Formula & Symmetry & System & measured & Theory & Result \\
\hline
tetragonal BaLa2In2O7 & P4_2/mnm, #136 & - & - & r2SCAN & mass per unit volume 6.85 g/cm^3; energy relative to competing phases -6 meV/atom; energy of cohesion 5.70 eV/atom \\
trigonal PbBi2MgTi2O9 & P3c1, #158 & - & - & MPB, on r²SCAN with the gap of HSE06 & minimum pitch between two waveguides at 450 nm 514 nm \\
maricite sodium nickel orthophosphate & - & - & - & r²SCAN+U & mass per unit volume 3.99 g/cm^3; energy relative to competing phases -2 meV/atom \\
orthorhombic MnSiN2 (manganese silicon nitride) & Pca2_1, #29 & - & - & r2SCAN & κ-weighted median phonon MFP (r2SCAN, BTE, 300 K) 388.7 nm; relative weight of four-phonon processes in the scattering of heat-conducting phonons at room temperature (r2SCAN Boltzmann transport) 3.9 % \\
MgAs4 & P41212 & temperature: 900, bands: hse06, carriers: electrons, doping: 19 & - & r²SCAN's bands fitted to HSE06's (with spin-orbit coupling) & HSE06 band gap of the underlying bands, including spin–orbit coupling 1.42 eV \\
BaCd2P2 & P-3m1 & - & band gap = 1.46 eV (powder, photoluminescence) & HSE06 & calculated smallest valence-to-conduction band separation at the same k-point 1.49 eV; calculated Eg (with SOC) 1.46 eV \\
orthorhombic ScTi7O12 (101) surface & Pca2_1, #29 & - & - & r2SCAN & surface energy 1.16 J/m^2 \\
tetragonal Nb5AlSb2 (101) surface & I4/mcm, #140 & - & - & r²SCAN+rVV10 & WF 4.15 eV \\
rhombohedral Co4NiBe3GeSi & R3m, #160 & - & - & r2SCAN & mass per unit volume 7.28 g/cm^3; energy relative to competing phases 29 meV/atom; energy of cohesion 4.69 eV/atom; Fermi-level density of states 0.25 per eV per atom \\
rhombohedral Hg4ZnBr10 & R-3m, #166 & - & - & r²SCAN+rVV10 & magnetic moment per atom 0.00 Bohr magnetons per atom \\
β-AuSe & C2/m & - & - & HSE06 with spin-orbit coupling & E_inv (HSE06, negative for inverted bands) 1.21 eV; HSE06+SOC band gap 0.00 eV; topological energy gap from the HSE06 hybrid functional 0.00 eV \\
tetragonal MgZnSi2As4 (102) surface & I-4, #82 & - & - & r2SCAN & surface energy 0.76 J/m^2 \\
Ge11S14 & Amm2 & - & - & HSE06 & calculated smallest valence-to-conduction band separation at the same k-point 1.79 eV; calculated Eg (with SOC) 1.62 eV \\
Bi2PTe3IBr2 & P31m & - & - & HSE06 & calculated Eg 1.39 eV \\
Ni7O8 & Fm-3m & - & - & r²SCAN+U & highest magnetic moment on any atom 1.66 Bohr magnetons; saturation magnetic polarisation Js 0.00 T; energy of the lowest non-ferromagnetic order relative to the ferromagnetic state -106.6 meV per magnetic atom \\
tetragonal TaBO4 (tantalum orthoborate) & I4_1/a, #88 & - & TaBO4 (behierite, I41/amd): density = 7.86 g/cm³ & HSE06 & calculated smallest valence-to-conduction band separation at the same k-point 4.92 eV; calculated Eg (with SOC) 4.73 eV; mass per unit volume 8.78 g/cm^3; energy relative to competing phases 223 meV/atom \\
monoclinic GaAl3S6 (010) surface & Pc, #7 & - & - & r2SCAN & surface energy 0.49 J/m^2 \\
Sr3W5N12 & I4132 & - & - & r2SCAN & mass per unit volume 8.01 g/cm^3; energy relative to competing phases 6 meV/atom; energy of cohesion 5.92 eV/atom \\
rhombohedral Co3AlO6 & R-3, #148 & - & - & Boltzmann equation in r²SCAN & wave-like tunneling fraction of the lattice thermal conductivity at room temperature from the Boltzmann transport equation with r2SCAN 0.61 %; κph anisotropy ratio (max/min, 300 K, r2SCAN-BTE) 1.04; minimum over directions of the lattice thermal conductivity κl at room temperature from r2SCAN Boltzmann transport 49.62 W/(m K); mean phonon Γ/ω at room temperature (r2SCAN BTE) 0.37 %; mean κ_lat at room temperature obtained by solving the phonon Boltzmann equation with r2SCAN force constants 50.93 W/(m K); average lattice thermal conductivity at room temperature for a grain size of 20 nm (r2SCAN) 10.3 W/(m K) \\
hexagonal Sc6FeInTe & P-6, #174 & - & - & PBEsol & calculated Eg 0.00 eV \\
monoclinic HfNbONS2 & P2_1, #4 & - & - & r2SCAN & volume 14.8 Å3/atom \\
hexagonal NaNi4O8 & P6_3/mmc, #194 & - & - & r²SCAN+U & enthalpy of formation -0.95 eV/atom \\
tetragonal NiSi3P4 & I-42m, #121 & - & - & Meep, on r²SCAN with the gap of HSE06 & extinction ratio of the wire grid at 365 nm 46.2 dB; WGP transmission T (λ = 365 nm) 61 % \\
tetragonal La2ZnO2 & I4/mmm, #139 & - & - & linear response in r²SCAN & electron-phonon coupling strength from r²SCAN with any correction for spin-orbit interaction 0.74 \\
tetragonal Fe2Ni (105) surface & I4/mmm, #139 & - & - & r2SCAN & surface energy 2.33 J/m^2 \\
hexagonal Ta2V3Si (10-10) surface & P6_3/mmc, #194 & - & - & r2SCAN & surface energy 2.64 J/m^2 \\
tetragonal K2NiO2 & I4/mmm, #139 & - & - & r²SCAN+U & magnetic moment per atom 0.00 Bohr magnetons per atom \\
orthorhombic MgGe & Cmcm, #63 & - & - & r²SCAN, from the Fermi surface & mean free-carrier plasma frequency ωpl 3.83 eV \\
spinel zinc orthosilicate & - & - & Zn2SiO4 (R-3): static permittivity = 6.6 (polycrystal, millimetre-wave dielectric measurement) & r2SCAN & total (electronic + ionic) dielectric constant 11.4 \\
β-tricalcium dinitride & - & - & - & Boltzmann equation in r²SCAN & relative coherence contribution to the lattice thermal conductivity at room temperature (r2SCAN) 6.00 %; κph anisotropy ratio (max/min, 300 K, r2SCAN-BTE) 1.18; minimum over directions of the lattice thermal conductivity κl at room temperature from r2SCAN Boltzmann transport 6.96 W/(m K); average frequency-normalised phonon broadening at room temperature at the r2SCAN level 1.9 %; mean κ_lat at room temperature obtained by solving the phonon Boltzmann equation with r2SCAN force constants 7.38 W/(m K) \\
rhombohedral Mg3N2 (trimagnesium dinitride) & R-3m, #166 & - & - & r2SCAN & magnetic moment per atom 0.00 Bohr magnetons per atom \\
LiMg11HgAu5Al6O24 & P2/m & - & - & r²SCAN+rVV10 & mass per unit volume 6.81 g/cm^3; energy relative to competing phases 40 meV/atom; energy of cohesion 5.28 eV/atom \\